DFT (r2SCAN) run on CuAlSTe in I2_12_12_1 finished: calculated E_g = 1.18 eV
hybrid DFT (HSE06) run on YNi3ZnAl in P2/m, on the lattice of CaNi3ZnAl finished: calculated E_g = 0.00 eV
HISS run on ZrGaAl2 in Fmmm finished: electronic DOS in a window of about ±0.4 eV centered on the Fermi energy = 0.242 states/eV per atom
hybrid DFT (HSE06) run on Ag2ZnSiO4 in Pc, -0.5% strain applied along the [001] axis finished: calculated E_g = 2.23 eV
DFT (PBEsol) run on Li2PtH6 in Fm-3m finished: V/N = 8.0 A^3/atom
DFT (PBEsol) run on Zn3S2Te in Imm2 finished: frequency of the lowest Γ-point optical mode (negative values denote imaginary frequencies) = 64.09 1/cm
PET-MAD-S 1.6 (machine-learned potential) run on NbAl5 in P6322 finished: bulk modulus K = 108 GPa
PET-OMat-S+D3(BJ) (machine-learned potential) run on BiPSe2I2 in Pm finished: V/N = 31.3 A^3/atom
PBEsol+D3(BJ) run on LiNO2 in Imm2 finished: ΔE_f = -1.09 eV per atom; vs measured: LiNO2 (phase not stated): formation enthalpy = -372.4 kJ/mol (298 K)
TASK run on HfSn2O6 in P-31m, constrained to the HfPt2O6 lattice finished: calculated E_g = 5.17 eV
DFT (LDA) run on BaSr3Mg2Sb4 in Cm (remark: doubtful: it includes the strain energy of another functional's geometry) finished: ΔE_f = -0.95 eV per atom
DFT (r2SCAN) run on GaAlN2 in P-4m2, external pressure of 2.5 GPa finished: calculated min. direct gap = 3.330 eV
HISS run on Ta2Cu3IrAl2 in P4mm, constrained to the Ta2Ru3IrAl2 lattice finished: calculated E_g = 0.00 eV
PET-OMAD-S (machine-learned potential) run on SnSi4Ge2C in Pm, (001) biaxial strain, ε = +1% finished: E(ε) − E(0) = 1.812 meV/atom, ⟨σ_∥⟩ (tension positive) = 1.544 GPa
PBEsol+DMFT run on VW in Pm-3m, superlattice with a 1 + 1 repeat finished: largest paramagnetic-state d-shell local moment at long times = 0.087 μ_B, largest unscreened (instantaneous) d-shell local moment = 1.780 μ_B, m*/m_band = 1.114
DFT (r2SCAN) run on NaCuC2 in P4/mmm, ε_biax = +2% in the (110) plane, all other strains zero finished: E(ε) − E(0) = 9.980 meV/atom, ⟨σ_∥⟩ (tension positive) = 4.427 GPa
DD-PBE0 run on CuAlTe2 in Pm, external pressure of 1.5 GPa finished: calculated E_g = 1.19 eV; vs measured: CuAlTe2 (I-42d) at ambient pressure: band gap = 2.18 eV (single crystal, 80 K, absorption edge from transmission and reflection)
B1WC run on Mg3BN3 in P4/mmm, external pressure of 5 GPa finished: calculated E_g = 1.26 eV
CAM-B3LYP run on HgZn4SSe4 in R3m finished: calculated min. direct gap = 3.635 eV, shear modulus (VRH average) = 29.33 GPa, E_Hill = 76.26 GPa, elastic stiffness coefficient c11 = 105.7 GPa, elastic stiffness coefficient c12 = 41.74 GPa, elastic stiffness coefficient c13 = 38.13 GPa
hybrid DFT (HSE06) run on K2NaRbAg2Bi2 in Pm (remark: doubtful: it includes the strain energy of another functional's geometry) finished: formation energy referenced to the Pm phases of K3RbAg2Bi2 and Na3RbAg2Bi2 = 2.968 meV/atom
r2SCAN+SOC run on Mg2Sc2Zr in I4/mmm finished: electronic DOS in a window of about ±0.2 eV centered on the Fermi energy = 0.781 states/eV per atom
DFT (PBEsol) run on MgCd2HgS4 in I-42m, +0.5% biaxial strain in the (001) plane finished: E(ε) − E(0) = 0.175 meV/atom, ⟨σ_∥⟩ (tension positive) = 0.231 GPa
MS2 run on NaCO3 in R-3c finished: electronic DOS in a window of about ±0.2 eV centered on the Fermi energy = 0.825 states/eV per atom
DFT (r2SCAN) run on Sr2PdPt in R3m finished: V/N = 33.7 A^3/atom
MACE-MPA-0 (machine-learned potential) run on WRu2Ni in P4/mmm, -1% strain applied along the [001] axis finished: E(ε) − E(0) = 0.947 meV/atom, σ (uniaxial, tension positive) = -2.272 GPa
LAK run on Al4NP2Sb in P-4m2 finished: V/N = 19.5 A^3/atom
MACE-MPA-0 (machine-learned potential) run on Zr4CN3 in Pm finished: V/N = 14.0 A^3/atom
DFT (PBEsol) run on Au4Sn in I4/m finished: calculated E_g = 0.00 eV
hybrid DFT (HSE06) run on Hf2Ti3NbN6 in P-3m1 (remark: doubtful: it includes the strain energy of another functional's geometry) finished: ΔE_f = -1.65 eV per atom
hybrid DFT (HSE06) run on MgPb2SnTe4 in P2/m finished: calculated min. direct gap = 0.718 eV, hole eff. mass (directional harmonic avg.) = 0.072 m₀
DFT (LDA) run on Cu6InSn in P-6m2 finished: calculated E_g = 0.00 eV
MACE-MPA-0 (machine-learned potential) run on BaPtBiO6 in P312, +1% uniaxial strain along [11-20] (remark: without LO-TO splitting) finished: maximum zone-center phonon frequency (no LO-TO splitting) = 564 1/cm